- InCdAs2 (P2/m): GGA-PBEsol (remark: without LO-TO splitting) ω_max(Γ) 218 cm^-1
- Sr4Ir4CdInSi2 (I4mm): PET-MAD-S 1.6 (machine-learned potential) Hill-averaged shear modulus GH 37.16 GPa, isotropic Young's modulus in the Voigt–Reuss–Hill (VRH) scheme 89.46 GPa, maximum zone-centre phonon frequency ω_max of the modelled cell 375.8 cm^-1, energy relative to the composition-weighted average of Sr2Ir2InSi and Sr2Ir2CdSi in their P4mm forms -0.833 meV atom⁻¹, νH 0.204, longitudinal wave speed cL in a polycrystal 3.564 km s⁻¹
- TaNiCo2Cu2 (Imm2): HSE (remark: doubtful: the cell isn't fully relaxed) heat of formation 0.08 eV atom⁻¹
- CsNaNb2O6 (Pm): GGA-PBEsol (remark: doubtful: it relaxed to a cell whose proportions differ from the given one's by over 8%) heat of formation -2.50 eV atom⁻¹
- InBN2 (P-4m2), -1.5% uniaxial strain along [001]: GGA-PBEsol mean atomic volume 9.8 Å3/atom
- InGa6P5As2 (R3m): GGA-PBEsol minimum optical phonon frequency ω_min at the Γ point (imaginary modes negative) 33.66 cm^-1
- NbWMoMn (Imm2): r²SCAN unit-cell edge length a 4.387 Å, lattice constant b 4.393 Å, c 6.209 Å, crystallographic density Dx 11.87 g/cm³, mean NN distance 2.687 Å, mean separation ⟨d⟩ between manganese and its 8 closest neighbors 2.688 Å
- Ba (Im-3m), -1.5% biaxial strain in the (001) plane: mBEEF DOS within ~0.2 eV of EF 1.307 states/eV per atom, mean Fermi speed 3.668 10⁵ m/s, strain energy 1.545 meV atom⁻¹, mean biaxial stress (tension positive) -0.154 GPa
- KAgZrF6 (P312): HSE computed smallest direct gap 5.455 eV
- Cs2HgIBr3 (Immm): DFT-LDA heat of formation -1.50 eV atom⁻¹
- eta-Ti3N2: r²SCAN (remark: without LO-TO splitting) ω_max(Γ) 556 cm^-1
- MgLuZn (P-62m): GGA-PBEsol mean atomic volume 20.8 Å3/atom
- L21 MnCo2Sn, +3% uniaxial strain along [110], other dimensions held: HSE DOS within ~0.2 eV of EF 0.535 states/eV per atom, degree of spin polarisation around EF -60.19 %, maximum local spin moment 4.132 μB; vs measured: unstrained MnCo2Sn (L2_1, Fm-3m): ordered moment = 4 μB (for Mn)
- CoPt2Al4 (R-3m), +2.4% biaxial strain in the (0001) plane: r²SCAN unit-cell edge length a 4.269 Å, c 19.99 Å, crystallographic density Dx 8.793 g/cm³, mean NN distance 2.526 Å, minimum first-shell distance around Co 2.526 Å, d_max from Co to its first coordination shell 2.947 Å
- tungsten monocarbide (WC) (Cmcm): PET-MAD-S 1.6 (machine-learned potential) (remark: without LO-TO splitting) ω_max(Γ) 575 cm^-1
- CdGaAsS (R3m): BEEF-vdW minimum optical phonon frequency ω_min at the Γ point (imaginary modes negative) 49.60 cm^-1
- V2MoMn (F-43m): GGA-PBEsol (remark: without LO-TO splitting) ω_max(Γ) 308 cm^-1
- AgCu2Al3 (P-3m1): HSE minimum optical phonon frequency ω_min at the Γ point (imaginary modes negative) 61.82 cm^-1
- NbTiWSi6 (P2): HSE computed E_gap 0.00 eV
- BaAl2Te4 (I422): PET-OMAD-S (machine-learned potential) mean atomic volume 34.0 Å3/atom; vs measured: BaAl2Te4 (P4/nbm): volume = 34.77 Å³/atom (diffraction)
- ordered Mg0.5Cd0.5Sc4Zr (I4/mmm): PET-OMat-S (machine-learned potential) (remark: without LO-TO splitting) ω_max(Γ) 231 cm^-1
- ordered Al0.5In0.5P0.25As0.25Sb0.5 (Cm): r²SCAN (remark: without LO-TO splitting) ω_max(Γ) 352 cm^-1
- CsRbNa2Ti2O6 (Amm2): HSE heat of formation -2.51 eV atom⁻¹
- CdHgSeTe (R3m), +1% biaxial strain in the (0001) plane: Stillinger-Weber (force field) strain energy 1.607 meV atom⁻¹, mean biaxial stress (tension positive) 0.829 GPa
- ZnZrPbO5 (P-1): GGA-PBEsol (remark: doubtful) static dielectric constant ε0 34.2
- NaZn2GaO4 (I-42m), +1% biaxial strain in the (110) plane: HSE12 computed smallest direct gap 3.823 eV
- In7N2P4As (R3m): PET-OMat-S (machine-learned potential) heat of formation -0.02 eV atom⁻¹
- gallium sesquitelluride (Ga2Te3) (Imm2): MS0 computed smallest direct gap 0.656 eV
- LaMn2Ge2N (Cmmm), -2% biaxial strain in the (001) plane: HSE03 net magnetic moment μ 0.00 μB/atom
- K2TaBiO6 (Fm-3m): MS1 mean atomic volume 13.8 Å3/atom
- LaIrAs (I41md), +2% biaxial strain in the (100) plane: revTPSS DOS within ~0.2 eV of EF 0.575 states/eV per atom
- ordered Al2As0.5Sb0.5Bi (P2/m), at 1.5 GPa: GGA-PBEsol (remark: without LO-TO splitting) ω_max(Γ) 278 cm^-1